First-principles data

AsK₂Li (Cmcm) / PET-OMat-S (machine-learned potential) / heat of formation -0.46 eV atom⁻¹
Al₅As₃P₂(112̄0) slab (R3m), film 4.0 angstroms in thickness / PBE+D4 / electron affinity (EA) 3.65 eV
AlTaO4 (C2/m), neutral Al vacancy, 36-atom cell, from the pure elements / SevenNet-l3i5 (machine-learned potential) / E_form 12.00 eV
AlInO₃ (Cm) / MACE-MPA-0 (machine-learned potential) / VRH shear modulus G 39.01 GPa / polycrystalline Young's modulus (Hill) 102.1 GPa / highest Γ-point phonon frequency of the simulation cell 690.5 cm⁻¹ / Poisson's ratio (Hill) 0.308 / polycrystalline longitudinal sound velocity 5.132 km s⁻¹ / transverse elastic wave velocity in the polycrystal 2.702 km s⁻¹
sinoite (N₂OSi₂), (010) surface plane, film 8.3 angstroms in thickness / DFT (PBE) / γ_surf 2.01 J/m^2
MgS₅Zn₄(112̄0) slab (R3m), film 3.8 angstroms in thickness / PBEsol+D3(BJ) / electron affinity (EA) 2.82 eV
Sc2YInAl2N6 (P1), C substituting for N (site 2 of 6), 16.7% C / DFT (PBEsol) (remark: doubtful: the moment doesn't fit the electron count, so bands are partly filled on this k-mesh) / net spin magnetization integrated over the cell 0.600 μB / largest single-site spin moment (m_max) 0.158 μB
Cd₂O₆PSb, freestanding sheet / DFT (LDA) / calculated bandgap 0.47 eV
Sn2Ge3SeTe4 (Cm), (010) surface, 6.3 Å film / DFT (PBE) (remark: doubtful: the k-mesh, or the interpolation on it, may be too coarse) / VBM depth below vacuum 4.53 eV
CuHfZr(100) slab (I4mm), film 6.3 angstroms in thickness / DFT (PBEsol) / avg. NN distance rNN 2.734 Å / slab thickness between the outermost nuclei 4.583 Å / shortest interatomic distance 2.654 Å
2H-GaP(112̄0) slab, film 7.8 angstroms in thickness / DFT (PBE) / electron affinity (EA) 3.81 eV; vs measured: GaP (F-43m): electron affinity 3.75 eV
Al₂GaInN₄ (P3m1) / DFT (PBE) / volume per atom 12.2 Å³ per atom
AlN₂Sc (P3m1), substitutional Si on the Al site, x_Si = 16.7% / DFT (PBE) (remark: doubtful: the moment doesn't fit the electron count, so bands are partly filled on this k-mesh) / net spin magnetization integrated over the cell 0.614 μB / largest single-site spin moment (m_max) 0.074 μB
Al₂InSb₃(112̄0) slab (P3m1), film 4.4 angstroms in thickness / PET-OMAD-S+D3(BJ) (machine-learned potential) / γ_surf 0.69 J/m^2
AsPSe₁₀Ti₂Tl₂ (Cm) / hybrid DFT (HSE06) / calculated bandgap 1.26 eV
Fe₂Ge₂La(101) slab (I4/mmm), film 3.8 angstroms in thickness / DFT (PBEsol) (remark: doubtful) / mean density of states in a window of roughly ±0.2 eV centred on EF 1.234 states/eV per atom
Bi2Te3, neutral Te vacancy (6-fold site) in a sheet, 35-atom cell / hybrid DFT (HSE06) / electron affinity (EA) 4.24 eV
CoNiPdSi₆(100) slab (Imm2), film 7.7 angstroms in thickness / MACE-MPA-0 (machine-learned potential) / γ_surf 1.19 J/m^2
Al₂LuO₆Y (R32) / DFT (PBEsol) / reciprocal of the direction-averaged inverse hole effective mass 0.876 m_0 / highest Γ-point phonon frequency of the simulation cell 768.0 cm⁻¹
alpha-GeSe (Pnma), sheet, 2 layers / optB88-vdW / VBM depth below vacuum 4.74 eV; vs measured: GeSe (orthorhombic (GeS-type, Pnma)): ionisation energy 5.47 eV (photoemission)
ferroelectric orthorhombic O₂Zr(100) slab, film 8.0 angstroms in thickness / revPBE (remark: doubtful: it includes the strain energy of another functional's geometry) / γ_surf 0.96 J/m^2; vs measured: O2Zr (monoclinic, P21/c): mean surface energy 1.9 J/m² (surface enthalpy, derived from calorimetric data)
AgBiSCl2 (Cmcm) / DFT (PBEsol) / volume per atom 23.2 Å³ per atom; vs measured: volume 24.02 Å³/atom (diffraction)
CdI2-type Te₂Zr, substitutional Bi on the Te site, 1 in every 18 substituted / DFT (LDA) / mean density of states in a window of roughly ±0.4 eV centred on EF 0.374 states/eV per atom
GeO₄Ti(010) slab (Cmmm), film 6.4 angstroms in thickness / PBE0 / calculated smallest valence-to-conduction band gap at the same k-point 4.234 eV
Ge₃Pb₂Se₆Sn, freestanding sheet / DFT (PBEsol) (remark: doubtful) / electron affinity (EA) 3.85 eV
Ge3Sb2SeS2Te3 (Cm) / DFT (r2SCAN) (remark: doubtful: the cell and its end members may not have kept one structure) / ΔH_mix relative to Ge₃Sb₂Se₃Te₃ (Cm) and Ge₃Sb₂S₃Te₃ (Cm) -1.221 meV atom⁻¹
Ba₃BiGaO₂Sr₃ (P4̄m2) / DFT (r2SCAN) / mean density of states in a window of roughly ±0.4 eV centred on EF 0.241 states/eV per atom
Cd₂HgS₃ (P3m1), substitutional Se on the S site (site 3 of 6), 1 in every 18 substituted / DFT (PBEsol) / substitution energy E_sub 0.11 eV
Ga3Te2Se (C2/m), sheet, 2 layers / PBE+D3(BJ) / cleavage energy 0.33 J/m^2
Ge₃Sn (P3m1), substitutional P on the Ge site (site 3 of 9), 1 in every 27 substituted / DFT (PBE) (remark: doubtful: it includes the strain energy of another functional's geometry) / substitution energy E_sub 0.50 eV
CrMnTe2 (P-3m1), (11-20) surface, 4.2 Å film / DFT (PBE) / γ_surf 0.30 J/m^2
Ti2SiGe (C2/m) / PET-MAD-S 1.6 (machine-learned potential) / heat of formation -0.51 eV atom⁻¹